DFT results

crystal; space group; system; functional; remark; result; lab value
BiSbO4; Cmmm; -; PET-OMat-S (machine-learned potential); without LO-TO splitting; top optical phonon 657 cm⁻¹; BiSbO4 (C2/c): highest zone-centre phonon = 783 cm⁻¹ (powder, Raman)
t-HfO2; -; -; SevenNet-0 (machine-learned potential); -; volume 11.3 Å³ per atom; HfO2 (P21/c): volume = 11.53 Å³/atom (diffraction)
InGa3Se4; P3m1; -; SevenNet-l3i5+D3(BJ) (machine-learned potential); without LO-TO splitting; top optical phonon 275 cm⁻¹; -
β-NaS; P6_3/mmc; +1% isotropic strain within the (0001) plane; DFT-PBE; -; "energy relative to the unstrained cell 1.010 meV/atom; mean in-plane stress, positive in tension 0.702 GPa"; -
RbZn2BO3Cl2; R32; -; DFT-PBE; -; mean electron mass 0.49 electron masses; -
Ba5Bi3; P6_3/mcm; +1% [1-100] uniaxial strain; DFT-PBEsol; -; "energy relative to the unstrained cell 0.724 meV/atom; uniaxial stress, positive in tension 0.480 GPa"; -
BaSrTi2O6; P4/mmm; -; DFT-PBE; -; energy of formation -3.27 eV per atom; -
AlIn3P4; Cm; -; SCAN; -; calculated band gap 1.55 eV; AlIn3P4 (alloy, P63mc): band gap = 2.05 eV (nanostructure, 300 K, cathodoluminescence)
Pt4S3Se5; P3m1; -1.2% biaxial strain in the (0001) plane; r2SCAN+D3(BJ); -; strain normal to the (0001) plane 2.652 %; -
CsKTeCl6; F-43m; +3% isotropic strain within the (111) plane; DFT-PBE; -; "lattice constant a 10.71 Å; density 2.770 g/cm³; mean distance to the nearest neighbour 2.795 Å; shortest distance from Cs to its first shell of neighbours 3.721 Å; longest distance from Cs to its first shell of neighbours 3.849 Å; strain normal to the (111) plane -1.702 %"; -
InAlO3; I4/mcm; in the unit cell of YAlO3; SevenNet-0 (machine-learned potential); without LO-TO splitting; top optical phonon 712 cm⁻¹; -
Li7Mn4CoO12; C2; -; DFT-r2SCAN; not the ground state; largest spin moment on one atom 3.654 μB; -
CdZnSSe; P3m1; +1.2% uniaxial strain along [0001]; Stillinger-Weber (force field); -; volume 23.7 Å³ per atom; -
MgSiSb2; R3m; -; PET-OMAD-S (machine-learned potential); -; energy of formation 0.10 eV per atom; -
Ag9CuIn2Sn4; Cm; +3% strain along [100], no Poisson relaxation; DFT (LDA); -; density of states within about 0.4 eV of the Fermi level 0.293 states/eV per atom; -
Si2GeSn; P3m1; -1.5% isotropic strain within the (0001) plane; DFT-PBE; without LO-TO splitting; top optical phonon 373 cm⁻¹; -
ZrTiO4; Pmma; -1.5% isotropic strain within the (001) plane; PET-MAD-S 1.6 (machine-learned potential); -; "energy relative to the unstrained cell 4.688 meV/atom; mean in-plane stress, positive in tension -3.877 GPa"; -
Ti8Si5Ge3; C2/m; -1% isotropic strain within the (100) plane; RPBE; doubtful: the average over energy may be far from the value at the Fermi level itself, and can even change the other way; density of states within about 0.4 eV of the Fermi level 0.574 states/eV per atom; -
A15 Nb3Os; -; -; DFT-PBE; -; density of states within about 0.2 eV of the Fermi level 0.670 states/eV per atom; -
CSi3; P-4m2; -; DFT-r2SCAN; -; "shear modulus (Hill average) 94.63 GPa; Young's modulus (Hill average) 229.3 GPa; elastic constant C11 227.5 GPa; elastic constant C12 74.83 GPa; elastic constant C13 82.42 GPa; elastic constant C33 260.9 GPa"; -
SnCSi6; P-42m; +2.25% [001] uniaxial strain; B3LYP; doubtful: the k-points may have missed a band edge, or a crossing of bands; calculated band gap 0.74 eV; -
TiCu3Al8; C222; -; DFT (LDA); -; density of states within about 0.4 eV of the Fermi level 0.417 states/eV per atom; -
BaLaAl2Ge2; Pmm2; -; PET-MAD-S 1.6 (machine-learned potential); -; lowest optical phonon at the zone centre (negative if imaginary) 33.12 cm⁻¹; -
Sr3CoIrO6; R-3c; +4.5% isotropic strain within the (0001) plane; CHGNet 0.3.0 (machine-learned potential); -; "energy relative to the unstrained cell 23.38 meV/atom; mean in-plane stress, positive in tension 5.702 GPa"; -
WTiO4; Cmmm; -; DFT-r2SCAN; doubtful: it includes the strain energy of another functional's geometry; energy of formation -2.64 eV per atom; -
HfSnNbS6; P3m1; -; PBE+D3(BJ); -; density of states within about 0.2 eV of the Fermi level 0.274 states/eV per atom; -
NbP; I4_1md; -; DFT-PBE; -; "elastic constant C44 97.64 GPa; Poisson's ratio (Hill average) 0.267; longitudinal speed of sound in a polycrystal 7.140 km/s; transverse speed of sound in a polycrystal 4.026 km/s; elastic Debye temperature 529.4 K"; C44 = 109 GPa (tetragonal non-centrosymmetric, single crystal, 77 K, ultrasound pulse-echo)
Sr3Zr3In2C2; P-4m2; -; DFT (LDA); doubtful: it includes the strain energy of another functional's geometry; energy of formation -0.07 eV per atom; -
Ge4SSeTe2; Pmm2; -; DFT-PBE; -; calculated smallest direct gap 0.232 eV; -
Al2NAs; P3m1; -; PBE+D3(BJ); -; volume 15.8 Å³ per atom; -
Ti2TaNbRu4; P4/mmm; +1.6% biaxial strain in the (001) plane; DFT-PBE; -; volume 15.5 Å³ per atom; -
WMo3S6Te2; Imm2; under biaxial strain of +3% in the (010) plane, other dimensions fixed; r2SCAN+D3(BJ); doubtful: the gap is so narrow that the bands may be crossed or inverted; calculated smallest direct gap 0.389 eV; -